DFT results

## BaPtZnIn (space group R3m), (112̄0) slab, 6.7 Å thick film
r2SCAN+SOC results
workfunction: 2.87 eV

## Zn3CuSn3SiP8 (space group C2)
DFT-HSE06 results
remark: doubtful: it includes the strain energy of another functional's geometry
formation energy referenced to the C2 phases of Zn₄Sn₃SiP₈ and Cu₄Sn₃SiP₈: 8.166 meV/atom

## Ti3AlO (space group Cmcm), neutral Al-on-Ti antisite (15-fold site), 30-atom cell, from the pure elements
DFT-PBEsol results
defect formation enthalpy ΔH_f: 1.11 eV

## FeCoPd₂ (space group I4/mmm), (100) slab, 3.7 Å thick film
PBEsol+SOC results
workfunction: 4.77 eV

## InGaAlN₃ (space group Cc)
DFT (LDA) results
remark: doubtful: it includes the strain energy of another functional's geometry
formation energy per atom: -0.92 eV atom⁻¹

## Sc₅Pt₄Zn (space group P4/mmm), (110) slab, 9.4 Å thick film
DFT-PBEsol results
surface energy σ: 1.38 J m-2

## Ba5Bi2O2 (space group P4/mmm), As substituting for Bi (12-fold site), 1 in 8
DFT-HSE06 results
calculated largest energy gap near the Fermi level: 0.809 eV
calculated HOMO-LUMO energy gap ΔE_HL: 0.809 eV

## TaPdZn₂ (space group P4/mmm)
DFT-r2SCAN results
DOS within ~0.2 eV of E_F: 0.395 states/eV per atom
average electron speed at the Fermi level: 5.916 10⁵ m/s

## CaPdO₃ (space group Cmcm)
DFT-r2SCAN results
incompressibility: 162 GPa

## Zr6C4NO (space group C2/m)
DFT-r2SCAN results
incompressibility: 230 GPa

## BaAu₆Si₈ (space group R3̄), neutral Au vacancy, periodic cell with 30 atoms
DFT-r2SCAN results
DOS within ~0.4 eV of E_F: 0.351 states/eV per atom

## SrZn₂Ge₂ (space group P4/nmm), (100) slab, 8.7 Å thick film
rev-vdW-DF2 results
workfunction: 3.96 eV

## Rb3TaSe2Po2 (space group Fmm2), (110) surface, 17.0 Å film
HSE12 results
remark: doubtful: it includes the strain energy of another functional's geometry
surface energy σ: 0.14 J m-2

## GeSb₄S₇ (space group P3̄m1), neutral S vacancy (site 1 of 4), periodic cell with 36 atoms
rev-vdW-DF2 results
average outward relaxation of the first-neighbor shell around the defect: -0.158 Å
largest displacement of a host atom: 0.334 Å

## monoclinic CsSnCl3 (space group P21/c), (001) surface, 23.0 Å film
DFT (LDA) results
CBM depth below vacuum: 3.65 eV
measured: CsSnCl3 (Pm-3m): electron affinity = 3.47 eV (film, IPES aligned with DFT DOS)

## Ti₄Mn₂FePd (space group I4̄m2)
DFT-r2SCAN results
DOS within ~0.4 eV of E_F: 0.472 states/eV per atom

## La2C2O (space group C2/c)
DFT-PBEsol results
lowest zone-center optical phonon frequency (negative if imaginary): 88.12 cm-1

## ordered In₀.₅Ga₁.₅NAs (space group Pm), neutral In-on-As antisite defect (next to 3 Ga and 1 In), periodic cell with 32 atoms
DFT-PBEsol results
DOS within ~0.4 eV of E_F: 0.168 states/eV per atom

## Ti₇Co₆ (space group R3̄m), (101̄1) slab, 8.3 Å thick film
DFT-r2SCAN results
surface energy σ: 2.72 J m-2

## Ti2In5, (100) film, about 10 Å thick
DFT-HSE06 results
remark: doubtful: the cells may be in different spin or electronic states, so their differences needn't come from the stated change
DOS within ~0.2 eV of E_F: 0.583 states/eV per atom

## Mo3VTe8 (space group P-6m2), Se substituting for Te (site 3 of 4), 1 in 24
DFT (LDA) results
remark: doubtful: the moment doesn't fit the electron count, so bands are partly filled on this k-mesh
total spin magnetic moment of the cell: 2.751 Bohr magnetons
maximum atom-resolved spin moment: 1.167 Bohr magnetons

## Cd₂Sn₃ZnO₆ (space group Cm), neutral Cd vacancy (4-fold site), 24-atom cell, chemical potentials of the pure elements
mBEEF results
remark: doubtful: it includes the strain energy of another functional's geometry
defect formation enthalpy ΔH_f: 1.92 eV

## ordered Sn₀.₂Ge₀.₈Se₀.₄Te₀.₆ (space group R3m)
DFT-r2SCAN results
length of lattice vector a: 4.138 Å
cell length c: 54.98 Å

## MnCoPd₂Ni₈ (space group I4mm)
DFT-PBEsol results
calculated bandgap: 0.00 eV

## CaIr₂O₆ (space group P3̄1m)
DFT-r2SCAN results
DOS within ~0.2 eV of E_F: 0.523 states/eV per atom
DOS spin polarization near E_F: -82.39 %
maximum atom-resolved spin moment: 0.918 Bohr magnetons

## Li2TlAsSe4 (space group I-42m)
DFT-r2SCAN results
C33: 27.96 GPa
C44: 12.26 GPa
highest Gamma-point phonon wavenumber of the calculated cell: 306.5 cm-1
polycrystalline Poisson's ratio ν (Hill average): 0.290
isotropic aggregate V_P: 2.963 km s⁻¹
transverse acoustic velocity v_T in polycrystalline form: 1.612 km s⁻¹

## Heusler MnFe₂Ge, (110) slab, 7.9 Å thick film
DFT-PBEsol results
remark: doubtful
DOS within ~0.2 eV of E_F: 1.078 states/eV per atom
DOS spin polarization near E_F: 50.44 %
maximum atom-resolved spin moment: 2.875 Bohr magnetons

## Na2PtSe2 (space group Cmc21)
DFT-r2SCAN results
average volume per atom: 22.5 Å3/atom

## Mg2Cd3Te5 (space group Imm2)
DFT-r2SCAN results
formation energy per atom: -0.76 eV atom⁻¹

## SrInB₂O₆ (space group R3̄), Pb at the In position, 1 out of 4
optPBE-vdW results
remark: doubtful: it includes the strain energy of another functional's geometry
energy of substitution: 0.66 eV

## Ca2TaPt3Ge4 (space group C222), Sb substituting for Ge (site 3 of 3), 1 in 12
vdW-DF3-opt2 results
DOS within ~0.4 eV of E_F: 0.440 states/eV per atom

## Mg₂SbAsTe₄Br₂ (space group Cm)
AM05 results
average volume per atom: 31.2 Å3/atom